compound, space group, method, calculated VBM–CBM gap [eV], measured
Li2NiMn(PO4)2, "P21/m, no. 11", r2SCAN+U, 3.1, -
Ti7Nb(CO3)16, "P-1, no. 2", DFT-HSE06, 0.0, -
Li3AlH6, R-3, DFT-r2SCAN, 4.2, -
Hg12Cd11CrO24, C2/m, r2SCANh, 0.0, -
NaAg7Al8O16, "P-6m2, no. 187", DFT-HSE06, 3.0, -
Y5Si3N9, "Cmce, no. 64", DFT-HSE06, 3.0, -
Bi3VO7, "P-1, no. 2", evGW0, 4.7, -
LiBiGe3Te5, "Cm, no. 8", DFT-HSE06, 0.9, -
rubidium peroxide, "Immm, no. 71", DFT-HSE06, 3.4, -
HP3-silicon disulfide, -, DD-RSH-CAM, 5.0, -
Sr2La2O5, "Cc, no. 9", DFT-HSE06, 5.3, -
Li2MgGeTe4, I-4, HSE06+D3, 1.8, -
NaGeTaO5, C2/c, DFT-r2SCAN, 4.0, -
Bi2OSe2, "P4/nmm, no. 129", DFT-HSE06, 1.1, -
GdLuO3, "Pnma, no. 62", DFT-HSE06, 6.1, -
Zn3Ta2O8, "C2/c, no. 15", DD-r2SCANH with spin-orbit coupling, 6.5, "band gap = 4.5 eV (powder, UV-Vis diffuse reflectance)"
gadolinium orthogallate, "Pnma, no. 62", DFT-HSE06, 5.8, -
KCd2Zn2P3, "R-3m, no. 166", DFT-HSE06, 0.2, -
Li2SrSnTe4, "I-42m, no. 121", r2SCANh, 1.3, -
CaSnF6, "R-3, no. 148", DFT-HSE06, 8.2, -
Li2BaSiSe4, I-42m, DFT-r2SCAN, 2.4, band gap = 2.47 eV (tetragonal)
K2TlGdI6, "P21/c, no. 14", DFT-HSE06, 3.6, -
Th2AsTe2, "P-3m1, no. 164", r2SCAN+rVV10, 0.0, -
CaFe2O4-type strontium indate, -, G0W0 with spin-orbit coupling, 3.9, band gap = 3.6 eV (tunnel structure)
Zn12ZrSi5O24, "P1, no. 1", r2SCANh, 4.4, -
HfZr7Mo4O16(PO4)8, P1, DFT-HSE06, 4.8, -
CaZnO2, "Pnma, no. 62", r2SCANh, 3.6, -
Co5Pt4, "I4/mmm, no. 139", DFT-r2SCAN, 0.0, -
gamma-zirconium monohydride, "P42/mmc, no. 131", DFT-r2SCAN, 0.0, -
Bi3PtTa12O36, "P1, no. 1", DFT-HSE06, 2.4, -
Ca6Sn2O, "Fm-3m, no. 225", DFT-HSE06, 0.7, -
ScAu2, "I4/mmm, no. 139", DFT-r2SCAN, 0.0, -